DFT results

HSE06@PBE run on famatinite-type Ga₀.₇₅Al₀.₂₅As, (100) in-plane biaxial strain of +1% finished: theoretical energy gap = 1.4 eV; vs experiment: Ga0.75Al0.25As (alloy, F-43m): band gap = 1.81 eV (film, 300 K, direct, reflectivity)
DFT-LDA run on BiCuTeO (space group P4/nmm) finished: mass per unit volume = 9.295 g/cm³, ⟨d_NN⟩ = 2.466 Å, lattice parameter a = 3.969 Å, cell length c = 9.440 Å, avg. NN distance at the Te site (4 neighbors) = 2.603 Å; vs experiment: a = 4.035, c = 9.516 Å (polycrystal, X-ray diffraction)
DFT-LDA run on monoclinic yttrium scandium indium nitride YScIn₂N₄ (space group C2, #5) (remark: doubtful: it includes the strain energy of another functional's geometry) finished: energy relative to the Pmm2 ordering with 46% unlike pairs = 12.50 meV/atom
DFT (PBE) run on SmPtSi3 (space group I4mm), -1.5% biaxial strain in the (001) plane, other dimensions held finished: near-Fermi-level density of states (DOS, window half-width ≈ 0.2 eV) = 1.712 states/eV per atom, spin polarization P close to the Fermi level = 84.01 %, largest on-site spin moment = 5.383 μB, strain energy = 6.336 meV/atom, average in-plane stress (σ_xx + σ_yy)/2 (tensile > 0) = -3.798 GPa
optB88-vdW run on rhombohedral Cd₇S₄Se₃ (space group R3m, #160) finished: theoretical energy gap = 0.6 eV
HSE06@PBE run on akimotoite (MgSiO₃) (space group R3̄, #148) finished: theoretical energy gap = 7.7 eV; vs experiment: MgSiO3 (enstatite, Pbca): band gap = 8.8 eV (300 K, normal-incidence specular reflectance)
r2SCAN meta-GGA run on wurtzite GaN (space group P6₃mc, #186), (0001) in-plane biaxial strain of +1% finished: mean atomic volume = 12 Å3/atom; vs experiment: unstrained GaN (P63mc): volume = 11.52 Å³/atom (diffraction)
SevenNet-0 (machine-learned potential) run on SrAgMnAs2 (space group I-4m2) finished: isotropic shear modulus μ (Hill approximation) = 13.83 GPa, Young's modulus E in the Hill approximation = 38.30 GPa, single-crystal elastic constant C11 = 85.89 GPa, single-crystal elastic constant C12 = 40.63 GPa, single-crystal elastic constant C13 = 45.30 GPa, single-crystal elastic constant C33 = 67.77 GPa
PET-OMat-S (machine-learned potential) run on K2Cu2Cl3Br3 (space group Cm) finished: formation energy from the elements = -1.1 eV/atom
HSE06@PBE run on trigonal Ga₆In₂Te₃Se₅ (space group P3m1, #156), +3.6% [11̄00]/[0001] shear strain finished: theoretical lowest direct bandgap = 1.049 eV
revPBE+D3 run on orthorhombic ZnCd₃Te₂Se₂ (space group Cmm2, #35), +0.75% uniaxial strain parallel to [010] finished: CBM effective mass = 0.08 m_e
MACE-MPA-0+D3(BJ) (machine-learned potential) run on PbSnPAs (space group R3m) finished: formation energy from the elements = 0.1 eV/atom
DFT (PBEsol) run on Cs2AlGaS4 (space group C2), -1.2% biaxial strain in the (001) plane finished: hole conductivity effective mass (directional harmonic mean) = 1.873 m_e, strain energy = 1.213 meV/atom, average in-plane stress (σ_xx + σ_yy)/2 (tensile > 0) = -0.385 GPa
r2SCAN meta-GGA run on beta-CrPO₄ (remark: not the ground state) finished: maximum distance from P to its first-shell neighbors = 1.577 Å
mBJ run on LuNbO4 (space group P-4m2) (remark: doubtful) finished: hole conductivity effective mass (directional harmonic mean) = 2.084 m_e
PBE+D3(BJ) run on rhombohedral ordered Ge₂.₅Si₀.₅N₄ (space group R3̄m, #166), (0001) in-plane biaxial strain of -3% finished: theoretical lowest direct bandgap = 2.076 eV
r2SCAN meta-GGA run on MgH₂O₂, 2D slab finished: minimum optical phonon frequency ω_min at the Γ point (imaginary modes negative) = 283.7 cm-1
DFT (PBEsol) run on LaAlO3 (space group Imma), at 2 GPa finished: lattice parameter a = 5.321 Å, b lattice parameter = 7.514 Å, cell length c = 5.344 Å, mass per unit volume = 6.649 g/cm³, ⟨d_NN⟩ = 2.004 Å, min. Al–1NN distance = 1.892 Å; vs experiment: LaAlO3 (rhombohedral perovskite, R-3c) at ambient pressure: density = 6.51 g/cm³
vdW-DF-C09 run on trigonal intermetallic Ni₂Al (space group P3̄m1, #164), (112̄0) in-plane biaxial strain of -1% finished: near-Fermi-level density of states (DOS, window half-width ≈ 0.2 eV) = 0.527 states/eV per atom
DFT (PBE) run on rhombohedral indium gallium zinc oxide InGaZnO₄ (space group R3m, #160), (0001) in-plane biaxial strain of +0.8% finished: lattice parameter a = 3.388 Å, cell length c = 25.95 Å, mass per unit volume = 6.063 g/cm³, ⟨d_NN⟩ = 2.015 Å, min. In–1NN distance = 2.224 Å, maximum distance from In to its first-shell neighbors = 2.230 Å; vs experiment: InGaZnO4 (amorphous): density = 5.9 g/cm³ (film, X-ray reflectivity)
PBE+D3(BJ) run on monoclinic CuC₅N₃H₄S (space group P2₁, #4), (001) in-plane biaxial strain of -1% finished: lattice parameter a = 3.699 Å, b lattice parameter = 10.45 Å, cell length c = 8.250 Å, mass per unit volume = 2.119 g/cm³, ⟨d_NN⟩ = 1.234 Å, min. Cu–1NN distance = 1.883 Å
DFT (PBEsol) run on rhombohedral Pt₅Ti₅Ge₃Si₂ (space group R3m, #160), +2.4% biaxial strain in (0001), no Poisson relaxation finished: CBM effective mass = 0.57 m_e
DFT (PBE) run on cubic NbHfLaKO₆ (space group F4̄3m, #216), at 2.5 GPa finished: near-Fermi-level density of states (DOS, window half-width ≈ 0.2 eV) = 0.253 states/eV per atom
DFT-LDA run on rhombohedral ordered AlTe₀.₅Se₀.₅ (space group R3m, #160) finished: mean atomic volume = 27 Å3/atom